Simulation summary

With PBEsol, we obtain for ordered Sc2Te0.5Se0.5 in P1, #1 a unit-cell parameter a of 8.418 Å, a unit cell dimension b of 8.177 Å and a unit-cell parameter c of 8.420 Å.
Calculations on RaSr2NiO5 in Immm, #71 with PBEsol yield a unit-cell parameter a of 3.854 Å, a unit cell dimension b of 5.909 Å, a unit-cell parameter c of 11.42 Å, a theoretical density of 6.898 g/cm^3, an avg. NN distance r_NN of 2.147 Å and a mean Ni–neighbor distance (6 nearest neighbors) of 1.935 Å.
Calculations on Na4Tl12TeBr15 in Imm2, #44 with PBEsol yield a unit-cell parameter a of 12.71 Å, a unit cell dimension b of 18.04 Å and a unit-cell parameter c of 9.172 Å.
With r2SCAN, we obtain for Co8Ge3Si5 in R3 a unit-cell parameter a of 6.305 Å and a unit-cell parameter c of 15.42 Å.
Calculations on a B substitutional on Si (B_{Si}) (site 1 of 2) in alpha-strontium metasilicate in C2/c, #15 (1 in 6) with r2SCAN yield a unit-cell parameter a of 12.44 Å, a unit cell dimension b of 7.154 Å, a unit-cell parameter c of 10.68 Å, a mean distance between the dopant and its 4 nearest neighbours of 1.466 Å and a relative variation of the volume per atom of -1.576 %.
With r2SCAN, we obtain for Zr11ScNb2Rh10 in Cm, #8 a unit-cell parameter a of 8.142 Å, a unit cell dimension b of 13.80 Å and a unit-cell parameter c of 8.141 Å.
With r2SCAN, we obtain for CsYIn2Cl6 in R3 a unit-cell parameter a of 8.019 Å and a unit-cell parameter c of 19.03 Å.
With r2SCAN, we obtain for a Se substitutional on As (Se_{As}) in Rb5AgAs2 in R-3m, #166 (1 in 8) a unit-cell parameter a of 5.994 Å, a unit-cell parameter c of 28.41 Å, an average distance from the dopant atom to the nearest neighboring atom of 2.619 Å and a relative variation of the volume per atom of 1.529 %.
Calculations on Cs2RbFeF6 in Fm-3m, #225 with PBEsol yield a unit-cell parameter a of 9.184 Å.
Calculations on Rb2LiGaF6 in R-3m, #166 with r2SCAN yield a unit-cell parameter a of 5.838 Å and a unit-cell parameter c of 28.39 Å. Measurements on Rb2LiGaF6 (R-3m) find a = 5.86, c = 28.59 Å (12L elpasolite, Cs2NaCrF6 type).
Calculations on Au substituting for Cd in Cu2CdSnTe4 in I-42m (1 in 4) with r2SCAN yield a unit-cell parameter a of 6.211 Å, a unit-cell parameter c of 12.40 Å, a mean distance between the dopant and its 4 nearest neighbours of 2.731 Å and a relative variation of the volume per atom of -1.165 %.
Calculations on Pt substituting for Ni (next to 6 Fe, 4 Mn and 4 Ni) in MnFe3Ni2 in P4mm (12.5% Pt) with PBEsol yield a unit-cell parameter a of 2.830 Å, a unit-cell parameter c of 8.651 Å, a mean distance between the dopant and its 14 nearest neighbours of 2.676 Å and a relative variation of the volume per atom of 1.947 %.
With r2SCAN, we obtain for a Ni substitutional on Au (Ni_{Au}) in Au2Ag7 in P-31m, #162 (25% Ni) a unit-cell parameter a of 4.984 Å, a unit-cell parameter c of 7.085 Å, a mean distance between the dopant and its 12 nearest neighbours of 2.848 Å and a relative variation of the volume per atom of -2.239 %.
With r2SCAN, we obtain for CaCuO2 in Cmmm, #65 a unit-cell parameter a of 5.420 Å, a unit cell dimension b of 5.422 Å, a unit-cell parameter c of 3.165 Å, a theoretical density of 4.842 g/cm^3, an avg. NN distance r_NN of 2.059 Å and a mean Ca–neighbor distance (8 nearest neighbors) of 2.486 Å.
Calculations on Hf3TaSiGe in Aem2, #39 with r2SCAN yield a unit-cell parameter a of 9.044 Å, a unit cell dimension b of 5.214 Å, a unit-cell parameter c of 9.209 Å, a theoretical density of 12.50 g/cm^3, an avg. NN distance r_NN of 2.697 Å and a mean Ge–neighbor distance (10 nearest neighbors) of 2.742 Å.
Calculations on a Bi substitutional on Te (Bi_{Te}) (next to 3 Au, 1 Sb and 2 Sn) in AuSnSbTe3 in P21/m, #11 (1 in 12) with PBEsol yield a unit-cell parameter a of 8.339 Å, a unit cell dimension b of 4.235 Å, a unit-cell parameter c of 9.995 Å, a mean distance between the dopant and its 6 nearest neighbours of 3.111 Å and a relative variation of the volume per atom of 0.103 %.
Calculations on a 2D sheet of PbSnSe2 with r²SCAN+rVV10 yield a unit-cell parameter a of 3.957 Å and a thickness t measured between outermost atomic centres of 6.190 Å.
Calculations on Ba2Cd2As3 in C2/m, #12 with r2SCAN yield a unit-cell parameter a of 17.33 Å, a unit cell dimension b of 4.584 Å and a unit-cell parameter c of 12.82 Å. As measured, it has a = 17.188, b = 4.547, c = 12.725 Å (170 K, X-ray diffraction, on the paper's own axes).
Calculations on Ti substituting for Sc in YScRhNi in F-43m (1 in 8) with r2SCAN yield a unit-cell parameter a of 6.578 Å, a mean distance between the dopant and its 8 nearest neighbours of 2.729 Å and a relative variation of the volume per atom of -0.682 %.
Calculations on a Cr substitutional on Mn (Cr_{Mn}) in SrMnP in P4/nmm, #129 (1 in 8) with r2SCAN yield a unit-cell parameter a of 3.800 Å, a unit-cell parameter c of 9.474 Å, a mean distance between the dopant and its 4 nearest neighbours of 2.320 Å and a relative variation of the volume per atom of 1.115 %.
With r2SCAN, we obtain for YPd3Au4 in Immm a unit-cell parameter a of 3.985 Å, a unit cell dimension b of 4.149 Å, a unit-cell parameter c of 16.84 Å, a theoretical density of 14.27 g/cm^3, an avg. NN distance r_NN of 2.862 Å and a smallest interatomic separation of 2.847 Å.
Calculations on a Sc substitutional on Cu (Sc_{Cu}) in SrCu2O3 in Cmmm, #65 (1 in 12) with r2SCAN yield a unit-cell parameter a of 3.943 Å, a unit cell dimension b of 11.54 Å, a unit-cell parameter c of 3.501 Å, a mean distance between the dopant and its 4 nearest neighbours of 2.063 Å and a relative variation of the volume per atom of 0.167 %.
Calculations on a Ti substitutional on Zr (Ti_{Zr}) in ZrPd2Cu in Pmmn, #59 (1 in 8) with r2SCAN yield a unit-cell parameter a of 4.574 Å, a unit cell dimension b of 5.558 Å, a unit-cell parameter c of 4.835 Å, a mean distance between the dopant and its 12 nearest neighbours of 2.753 Å and a relative variation of the volume per atom of -1.100 %.
Calculations on a Sc substitutional on Ca (Sc_{Ca}) in Ca4AlSn3 in C2/c, #15 (1 in 16) with r2SCAN yield a unit-cell parameter a of 13.51 Å, a unit cell dimension b of 12.12 Å, a unit-cell parameter c of 5.938 Å, a mean distance between the dopant and its 15 nearest neighbours of 3.540 Å and a relative variation of the volume per atom of -1.370 %.